First-principles data

Within r²SCAN, AlGa4PN3Sb [Cm, #8] is found to have a highest phonon frequency at q = 0 for the cell used in the calculation of 619.7 cm-1.
AlCuNiZr [F-43m, #216] was studied in r²SCAN, where its formation energy equals -0.52 eV per atom.
Within r²SCAN, Ta2AlLuO8 [Cmmm, #65] is found to have a formation energy of -3.28 eV per atom.
Within SG4, BaCa3Se4 [P4/mmm] (at 8 GPa) is found to have a V/N of 24.8 Å^3/atom.
Within PET-OMAD-S+D3(BJ) (machine-learned potential), Pd2RbCs3Te2Se2 [P1, #1] is found to have a shear sound speed (polycrystalline) of 1.328 km s⁻¹ and an elastic-constant Debye temperature TD of 140.9 K.
LiRbBr2 [Immm, #71] (+1.5% strain along [100], no Poisson relaxation) was studied in HSE, where its computed minimum direct band gap equals 5.376 eV.
Mg2SeTe [I-42d] (at 4.5 GPa) was studied in DFT-LDA, where its computed minimum direct band gap equals 2.503 eV.
Within r²SCAN, Al2Se5 [I4/m, #87] ((001) plane strained biaxially by +1%) is found to have a V/N of 25.7 Å^3/atom.
Sn2S3 [C2/m] was studied in rVV10 (remark: doubtful: it relaxed to a cell whose proportions differ from the given one's by over 8%), where its formation energy equals -0.50 eV per atom. In experiments on Sn2S3 (orthorhombic, Pnma), the formation enthalpy is -263.6 kJ/mol (298 K).
Within GGA-PBEsol, AlCuPt2 [Pmmm, #47] is found to have a V/N of 13.6 Å^3/atom.
SnCaSe2 [R-3m, #166] was studied in MS-B86bl, where its V/N equals 27.9 Å^3/atom.
Within PET-MAD-S 1.6 (machine-learned potential), MoW2N3 [Cm] is found to have a Voigt–Reuss–Hill shear modulus of 124.2 GPa, a polycrystalline Young's modulus (Hill) of 330.1 GPa, a Poisson's ratio νH in the Hill approximation of 0.329, a longitudinal sound speed in the polycrystalline material of 5.930 km s⁻¹, a shear sound speed (polycrystalline) of 2.996 km s⁻¹ and an elastic-constant Debye temperature TD of 462.4 K.
ilmenite SnZnO3 ((0001) plane strained biaxially by +1.5%) was studied in r²SCAN, where its lowest ω_opt(Γ) (< 0 if imaginary) equals 112.0 cm-1, its mean electronic dielectric constant ε∞ equals 4.342, its static refractive index n(0) averaged over directions equals 2.084 and its ne − no equals -0.088.
Within DFT-LDA, MgTlO6I [P312] is found to have a lowest ω_opt(Γ) (< 0 if imaginary) of 94.81 cm-1.
CrV2Nb3 [Cmmm, #65] ((001) plane strained biaxially by +3.6%) was studied in HSE, where its computed energy band gap equals 0.00 eV.
MnP-type WP (+2% biaxial strain parallel to (010), zero out-of-plane strain) was studied in HSE, where its DOS near EF (about ±0.2 eV) equals 0.301 states/eV per atom, its ΔE vs. the undeformed cell equals 22.71 meV/atom and its direction-averaged in-plane stress σip (positive for tension) equals 11.89 GPa.
Cu2CaSiS4 [I-42m, #121] was studied in r²SCAN (remark: doubtful), where its unit cell dimension c equals 9.075 angstrom.
Within PBEsol+U, Zn3Mg3S2Se4 [Cm, #8] is found to have a me* of 0.16 m_0.
Na4Mg2Zn2Sb3As [Fmm2] was studied in HSE, where its highest phonon frequency at q = 0 for the cell used in the calculation equals 286.6 cm-1.
In3BN2P2 [P-4m2] was studied in OFR2, where its V/N equals 16.7 Å^3/atom.
InZn [Fd-3m] was studied in PET-OMAD-S (machine-learned potential), where its formation energy equals 0.18 eV per atom.
In2Rh [Fm-3m, #225] was studied in r²SCAN, where its V/N equals 21.0 Å^3/atom.
Within GGA-PBEsol, Al3BN2P2 [P-4m2, #115] ((001) plane strained biaxially by +1.6%) is found to have a V/N of 13.0 Å^3/atom.
chalcopyrite AgAlSe2 [I-42d] (+2% uniaxial strain along [100], other dimensions held) was studied in HSE, where its computed energy band gap equals 2.26 eV. Measurements on unstrained AgAlSe2 (I-42d) find a band gap of 2.5 eV.
BaLiP [P6_3/mmc, #194] was studied in HSE, where its computed energy band gap equals 1.72 eV.
Within r²SCAN, Hf3Zr3Ge2Si [P-62m, #189] is found to have a formation energy of -0.80 eV per atom.
Within vdW-DF-cx, NiV3Hf2 [R-3m, #166] is found to have a DOS near EF (about ±0.2 eV) of 0.946 states/eV per atom.
V3Ta2 [Fmmm, #69] was studied in r2SCAN-L, where its DOS near EF (about ±0.2 eV) equals 1.418 states/eV per atom.
Within r²SCAN, Ir8Mn [I4/mmm, #139] is found to have a lowest ω_opt(Γ) (< 0 if imaginary) of 120.8 cm-1.
Within DD-RSH-CAM, TiZrSnS6 [Cm] (+1.6% biaxial strain in the (001) plane) is found to have a computed minimum direct band gap of 1.850 eV.
Within r²SCAN, Ir2SnPb3 [Pn-3m] (+3% shear strain between [001] and [110]) is found to have a lowest ω_opt(Γ) (< 0 if imaginary) of 43.24 cm-1.
MgHgSi2P4 [I-4] was studied in PET-MAD-S 1.6+D3(BJ) (machine-learned potential), where its formation energy equals -0.33 eV per atom.